Simulation summary

When ZnSe (zinc monoselenide) in P63mc, #186 (using the ZnS cell parameters) is calculated with PBEsol, the lowest ω_opt(Γ) (< 0 if imaginary) is 21.58 cm⁻¹. We ran r2SCAN on KNbO3 (potassium metaniobate) in P4mm, #99 ((001) biaxial strain, ε = -2.4%) (remark: doubtful: it relaxed to a cell whose proportions differ from the given one's by over 8%) and found that its theoretical minimum direct band gap is 3.066 eV. We ran PBE on MgSn2SSe2 in P-3m1, #164 and found that its c44 is 35.82 GPa, its isotropic Poisson ratio (VRH) is 0.281, its polycrystalline P-wave velocity is 4.256 km s⁻¹, its transverse acoustic velocity vT in polycrystalline form is 2.347 km s⁻¹ and its θD from the mean sound velocity is 267.1 K. When CrTa in Cmmm, #65 is calculated with r2SCAN, the lowest ω_opt(Γ) (< 0 if imaginary) is 212.0 cm⁻¹. We ran PBEsol on Pb2ZrRuO6 in P4/mmm, #123 (remark: doubtful: it includes the strain energy of another functional's geometry) and found that its E_form is -1.9 eV atom⁻¹. When MoCo2Ge in Fm-3m is calculated with r2SCAN, the density of electronic states g(E) within roughly 0.2 eV on either side of the Fermi level is 0.305 states/eV per atom, the ⟨vF⟩ is 2.654 10⁵ m/s, the spin polarization around the Fermi energy is 96.58 % and the maximum local spin moment is 1.453 μB. We ran PET-OMat-S (machine-learned potential) on CdS (cadmium monosulfide) in Fm-3m, #225 (using the MnS cell parameters) and found that its VRH shear modulus G is 41.61 GPa, its isotropic Young's modulus in the Voigt–Reuss–Hill (VRH) scheme is 118.2 GPa, its c11 is 474.7 GPa, its c12 is 136.6 GPa, its c44 is 7.02 GPa and its isotropic Poisson ratio (VRH) is 0.421. As measured, unstrained CdS (P63mc) has a shear modulus of 15 GPa and a Poisson's ratio of 0.364 (isotropic average of measured elastic constants). As measured, unstrained CdS (hexagonal, P63mc) has a Young's modulus of 42 GPa (293 K, polycrystal average from single-crystal data). When CsRbHfF6 in P3m1, #156 (+1% axial strain in the [11-20] direction) is calculated with r2SCAN, the theoretical energy band gap is 7.9 eV. When Au7In3 in C2 is calculated with revTPSS, the density of electronic states g(E) within roughly 0.2 eV on either side of the Fermi level is 0.248 states/eV per atom. When PbZn4Se5 in I4/mmm, #139 (at a pressure of 4 GPa) is calculated with MACE-MPA-0 (machine-learned potential), the V/N is 21 A^3/atom. We ran PBEsol on Sc3Al2N5 in C2/m (-1.5% biaxial strain in the (100) plane) and found that its maximum first-shell bond length around aluminum is 2.139 Å and its lattice strain Δd/d0 of the (100) planes is 0.783 %. We ran MACE-MPA-0 (machine-learned potential) on HfSnO4 in I41/a, #88 and found that its V/N is 12 A^3/atom. We ran HSE06 on LaCrO3 (lanthanum orthochromite) in R-3c, #167 and found that its theoretical energy band gap is 4.4 eV. In the lab, LaCrO3 (Pnma) shows a band gap of 3.21 eV (powder). We ran GFN1-xTB (tight binding) on Mo3NbSe8 in Pmm2, #25 and found that its lowest ω_opt(Γ) (< 0 if imaginary) is 11.99 cm⁻¹. We ran PBE on LaLuO3 in P3m1 (-1.6% biaxial strain in the (0001) plane) (remark: without LO-TO splitting) and found that its highest phonon wavenumber at q = 0 (without LO–TO splitting) is 509 cm⁻¹. When WMo2N3 in P63/mmc, #194 is calculated with PET-OMat-S (machine-learned potential) (remark: without LO-TO splitting), the highest phonon wavenumber at q = 0 (without LO–TO splitting) is 567 cm⁻¹. We ran GW (G₀W₀@PBE) on ordered Ge0.25Si0.75 in Pmn21, #31 and found that its theoretical energy band gap is 1.0 eV. When NbZrCN in P4/mmm, #123 (at a pressure of 12 GPa) is calculated with PBEsol, the V/N is 11 A^3/atom. When rhombohedral elemental antimony in R-3m, #166 is calculated with WC (remark: doubtful), the density of electronic states g(E) within roughly 0.2 eV on either side of the Fermi level is 0.066 states/eV per atom. When RbO4Cl in F-43m, #216 is calculated with rev-vdW-DF2, the V/N is 19 A^3/atom. Experiment gives RbO4Cl (F-43m) a volume of 18.65 Å³/atom (diffraction). When ordered Ga0.5Al0.5P0.25As0.75 in Cm, #8 (-2% axial strain in the [100] direction) is calculated with PBE+D4, the electron effective mass m* is 0.10 m0. When SnPb5Si2 in P3m1 (at 1.5 GPa) is calculated with PBE, the ΔV/V is -4.276 %. When ordered InP0.5As0.25Sb0.25 in P-42m, #111 is calculated with PBE (remark: without LO-TO splitting), the highest phonon wavenumber at q = 0 (without LO–TO splitting) is 278 cm⁻¹. When Hf9W3CrAs in P63/mmc, #194 is calculated with PBE, the E_form is -0.2 eV atom⁻¹. When a free-standing 2D crystal of Sb2Se2Te is calculated with HSE06@PBE (remark: doubtful), the IP is 5.2 eV. When B2AlAs3 in Imm2, #44 is calculated with AM05, the electron effective mass m* is 0.34 m0. When Al2Zr2O7 in C2/m, #12 is calculated with vdW-DF-C09, the V/N is 12 A^3/atom. We ran PBE on KSrVO4 (potassium strontium orthovanadate) in Pnma, #62 ((100) in-plane biaxial strain of +3%, no out-of-plane cell relaxation) and found that its E_strained − E_unstrained is 9.455 meV/atom and its average in-plane stress (tensile positive) is 3.238 GPa. When rhombohedral scandium(III) fluoride in R-3c, #167 is calculated with PBEsol, the total (electronic + ionic) dielectric constant is 8. We ran PET-OMat-S (machine-learned potential) on PdPb2 in I4/mcm, #140 ((001) biaxial strain, ε = +3%) and found that its E_strained − E_unstrained is 8.175 meV/atom and its average in-plane stress (tensile positive) is 1.697 GPa. When PbGeO2 in Cm, #8 (at a pressure of 0.5 GPa) is calculated with rev-vdW-DF2, the maximum first-shell bond length around germanium is 1.978 Å and the ΔV/V is -2.200 %. We ran r2SCAN on GeSi5 in P3m1, #156 and found that its c33 is 201.7 GPa, its c44 is 61.28 GPa, its isotropic Poisson ratio (VRH) is 0.208, its HV (empirical estimate) is 10.22 GPa, its polycrystalline P-wave velocity is 7.989 km s⁻¹ and its transverse acoustic velocity vT in polycrystalline form is 4.850 km s⁻¹.